Computed values

1. MnB2GeO6 (R-3), spins ferromagnetic: PBEsol magnetization M 0.50 μB/atom
2. KO4Cl (P42/nmc): PBE0@PBE calculated E_g (direct) 8.395 eV; vs experimental value: KO4Cl (Pnma): band gap = 6.0 eV (approximate value)
3. SnZn2PbS4 (Pmmm, No. 47): PET-MAD-S 1.6 (machine-learned potential) mean atomic volume 21.2 Å³/atom
4. C10H10O4S2 (P-1, No. 2), under 8 GPa pressure: HSE06+D3 distance from hydrogen to the furthest atom in its first coordination sphere 1.089 Å, ΔV/V -22.30 %
5. InZnCsCl6 (P312, No. 149): G0W0+BSE ground-state direct-exciton binding energy 1.320 eV, optical gap (lowest bright exciton) 5.525 eV, n(589 nm) with excitonic effects 1.744
6. ScSiGeTaO8 (I-4m2, No. 119), under biaxial strain of +1.6% in the (001) plane: r2SCAN out-of-plane strain ε_⊥ for the (001) orientation -0.968 %
7. BiCs6SbTe6 (R3m, No. 160): LDA ΔH_f -0.78 eV/atom
8. CoNi3 (P-6m2), +1.5% biaxial strain in the (0001) plane: r2SCAN out-of-plane strain ε_⊥ for the (0001) orientation -0.919 %
9. CO2 (R-3c), at 1 GPa: PET-OMAD-S+D3(BJ) (machine-learned potential) (remark: without LO-TO splitting) highest Γ-point phonon frequency 2387 cm⁻¹; vs experimental value: CO2 (alpha-CO2 (cubic), Pa-3): highest zone-centre phonon = 2344 cm⁻¹ (film, 65 K, infrared transmission spectroscopy)
10. InCuMn2 (F-43m, No. 216): LDA (VWN) magnetization M 0.07 μB/atom
11. BiAgSr2 (P4/mmm, No. 123), P4/mmm site ordering, fraction of unlike pairs = 67%: r2SCAN D(E) averaged from about 0.4 eV below to about 0.4 eV above E_F 0.295 states/eV per atom, energy relative to the Fm-3m ordering 60.77 meV atom⁻¹
12. SrCaMg4Al4N8 (P1): HSE06 calculated E_g (direct) 3.706 eV
13. PdPtCo2 (P4/mmm, No. 123), [001] axis strained uniaxially by +0.5%: PBEsol (remark: doubtful) magneto-crystalline anisotropy energy per atom (positive values indicate an easy axis) 0.355 meV atom⁻¹, magnetocrystalline anisotropy constant K (K > 0 for an easy axis) 4.430 MJ/m³
14. CaAl2S4 (I422), +0.8% uniaxial strain along [100]: PBEsol (remark: without LO-TO splitting) highest Γ-point phonon frequency 508 cm⁻¹
15. Pb2Cd2SSe3 (P3m1, No. 156): PBEsol conduction-band effective mass 0.26 m_e
16. In4Cu9 (P-43m, No. 215), under 10 GPa pressure: HSE06 D(E) averaged from about 0.4 eV below to about 0.4 eV above E_F 0.138 states/eV per atom